h-BN (P6_3/mmc)
functional: r2SCAN and r2SCAN+rVV10
ion-clamped dielectric constant: 3.88
ionic dielectric constant: 1.37
optical index n: 1.97
refractive index anisotropy (Δn): 0.466
sub-gap reflectivity R: 0.107
electronic polarizability volume: 2.06 Å³ per formula unit
measured: electronic permittivity = 4.95 (hexagonal, in the basal plane, 298 K, pyrolytic, infrared reflectance), refractive index = 1.952 (3-coordinated, at 589 nm, mean over crystal directions), size of the birefringence = 0.9 (hexagonal layered (hBN), single crystal, at 250 nm, optically negative, imaging spectroscopic ellipsometry)

IrInMg2O6 (R3)
functional: r2SCAN and HSE06
ion-clamped dielectric constant: 5.23
ionic dielectric constant: 8.72
optical index n: 2.29
refractive index anisotropy (Δn): 0.021
sub-gap reflectivity R: 0.153
electronic polarizability volume: 15.4 Å³ per formula unit

Na5Pr4Si4O16F (I-4)
functional: r²SCAN
ion-clamped dielectric constant: 3.01
ionic dielectric constant: 9.63
optical index n: 1.73
refractive index anisotropy (Δn): 0.010
sub-gap reflectivity R: 0.072
electronic polarizability volume: 38.0 Å³ per formula unit

YBaBS4 (P2_1/m)
functional: r²SCAN
remark: has imaginary modes
ion-clamped dielectric constant: 5.38
optical index n: 2.32
refractive index anisotropy (Δn): 0.101
sub-gap reflectivity R: 0.158
electronic polarizability volume: 22.0 Å³ per formula unit
ωLO,max: 661 1/cm